β-germanium nitride in P63/m, (0001) face, 7.8 Å film
functional: HSE
computed minimum direct energy gap: 1.803 eV

Hg2Mg2S3Se in R3m, (11-20) face, 10.5 Å film
functional: PBE+D3(BJ)
computed minimum direct energy gap: 1.402 eV

ClMg2P in P-6m2, (11-20) face, 9.0 Å film
functional: PBE0@PBE
computed minimum direct energy gap: 3.368 eV

α-PbO2-type tin dioxide, (100) face, 4.8 Å film
functional: HSE
computed minimum direct energy gap: 2.647 eV
experiment: SnO2 (Pbcn): band gap 3.79 eV (film, (100) face, optical transmittance)

Ge4SSe3 in Pmc21, sheet, 2 layers
functional: r²SCAN
computed minimum direct energy gap: 1.352 eV

potassium chloride, thin film exposing the (110) face, about 9 Å thick, with Rb for the outermost K
functional: GGA-PBE
computed minimum direct energy gap: 4.277 eV

Al4AsP3 in Cm
functional: HSE06@PBE
computed minimum direct energy gap: 2.438 eV

AlAsGa2Sb2 in Imm2
functional: revTPSS
computed minimum direct energy gap: 0.181 eV